First-principles data

compound, space group, case, method, remark, result, experiment
RhCu5Al6, Pmmm, -, r2SCAN, doubtful, density of states within about 0.4 eV of the Fermi level 0.213 states/eV per atom, -
diruthenium phosphide, "Pnma, orthorhombic", biaxially strained by -1% in the (001) plane, AM05, -, density of states within about 0.4 eV of the Fermi level 0.866 states/eV per atom, -
GeSi3, P3m1, +2% biaxial strain in the (10-10) plane, SevenNet-0 (machine-learned potential), without LO-TO splitting, highest zone-center phonon frequency 387 cm-1, "Si0.75Ge0.25 (diamond-type random alloy, Fd-3m): highest zone-centre phonon 502 cm⁻¹ (film, 300 K, Raman scattering)"
LiTi2Te4, Fd-3m, -, TPSS, doubtful, density of states within about 0.4 eV of the Fermi level 0.558 states/eV per atom; spin polarisation near the Fermi level 64.22 %, -
GeSiTi2, "C2/m, monoclinic", biaxially strained by -1.2% in the (001) plane, PBE, -, lattice constant a 4.385 Å; lattice constant b 3.634 Å; lattice constant c 7.673 Å; density 5.354 g/cm³; mean distance to the nearest neighbour 2.616 Å; shortest distance from Ti to its first shell of neighbours 2.589 Å, -
TiWO5, I4mm, -, PBEsol, doubtful, mean electron effective mass 0.37 m_e, -
NiP2Se6Sn, "C2, monoclinic", -, rev-vdW-DF2, -, formation energy -0.14 eV/atom, -
BeSSe2Zn2, "P3m1, trigonal", -, PBEsol, -, hole mass (harmonic mean over directions) 0.312 m_e; shear modulus (Hill average) 33.71 GPa; Young's modulus (Hill average) 87.51 GPa; elastic constant C11 117.4 GPa; elastic constant C12 48.63 GPa, -
Hf2N4TiZr, "P2/m, monoclinic", -, optB86b-vdW, doubtful: it includes the strain energy of another functional's geometry, formation energy -1.96 eV/atom, -
AlMo6Ti, "Pm-3, cubic", +3% strain applied along the [111] axis, RPBE, -, volume 16.1 Å³/atom, -
Ga4PSb3, "P-43m, cubic", biaxially strained by +0.5% in the (001) plane, optB88-vdW, -, density of states within about 0.2 eV of the Fermi level 0.021 states/eV per atom, -
Ni2PdPt, "Cm, monoclinic", AFM stacking of FM (100) layers, PBEsol, doubtful, largest spin moment on one atom 0.280 μB, -
HfTi3O8, Cmmm, +0.75% uniaxial strain along [010], LDA, -, calculated smallest direct gap 2.043 eV, -
cubic diamond (carbon), -, -, GFN1-xTB (tight binding), -, bulk modulus 530 GPa, "bulk modulus 442 GPa (cubic, 298 K)"
Co4NbW, "F-43m, cubic", -, MACE-MPA-0 (machine-learned potential), -, lowest optical phonon at the zone centre (negative if imaginary) 55.58 cm⁻¹, -
AsBInN, "P3m1, trigonal", P = 1 GPa, PBEsol, -, density of states within about 0.2 eV of the Fermi level 0.383 states/eV per atom, -
Ge3Si, "P-6m2, hexagonal", +2% strain applied along the [0001] axis, r2SCAN, -, calculated smallest direct gap 0.558 eV, -
lutetium(III) oxide, "P-4m2, tetragonal", fixed Gd2O3 cell, HSE06, -, calculated band gap 2.68 eV, unstrained Lu2O3 (Ia-3): band gap 5.5 eV
LiGaO2, Cmmm, -, vdW-DF-cx, -, calculated smallest direct gap 2.704 eV, "LiGaO2 (orthorhombic, Pna21): band gap 5.6 eV"
AlCoNi6, "P4/mmm, tetragonal", -, MACE-MPA-0 (machine-learned potential), -, volume 11.1 Å³/atom, -
AlIn2N3, P-3m1, -, r2SCAN, -, mean electron effective mass 0.14 m_e, -
copper antimony disulfide, "R3m, rhombohedral", -, LDA, -, formation energy -0.13 eV/atom, "CuSbS2 (Pnma): formation enthalpy -119 kJ/mol, or -0.308 eV/atom (298 K, EMF)"
CuRh2O4, Fd-3m, "+1% biaxial strain in the (001) plane, other dimensions held", PBEsol, -, calculated band gap 0.00 eV, -
tantalum disilicide, "I4/mmm, tetragonal", -, PBEsol, -, density of states within about 0.2 eV of the Fermi level 0.276 states/eV per atom; mean Fermi velocity 7.645 10⁵ m/s, -
CrMoO6, "P4/mmm, tetragonal", P = 7.5 GPa, r2SCAN, -, density of states within about 0.2 eV of the Fermi level 0.416 states/eV per atom, -
InGaAlN3, Imm2, "+3.6% biaxial strain in the (001) plane, other dimensions held", HSE06@PBE, -, calculated smallest direct gap 1.942 eV, -
Ga3InSSe3, "P3m1, trigonal", -, PBE+D3(BJ), -, lattice constant a 3.787 Å; lattice constant c 15.96 Å; density 4.968 g/cm³; mean distance to the nearest neighbour 2.484 Å; shortest distance from S to its first shell of neighbours 2.405 Å; longest distance from S to its first shell of neighbours 2.405 Å, -
Mg2O6SiSn, "R3, rhombohedral", biaxially strained by +1.5% in the (0001) plane, rigid-ion Morse (force field), -, volume 10.5 Å³/atom, -
SSeZn2, "P4/mmm, tetragonal", -, LDA, -, calculated band gap 0.00 eV, -
AlBN2, "P-4m2, tetragonal", biaxially strained by -1.5% in the (001) plane, PBEsol, -, volume 7.9 Å³/atom, -
MgCdCl4, -, "sheet, -1% uniaxial strain in its plane, at right angles to a shortest lattice vector", HSE06@PBE, -, electron affinity 3.07 eV, -
C5W3Zr3, "Cm, monoclinic", -, vdW-DF2, doubtful: it includes the strain energy of another functional's geometry, formation energy -0.44 eV/atom, -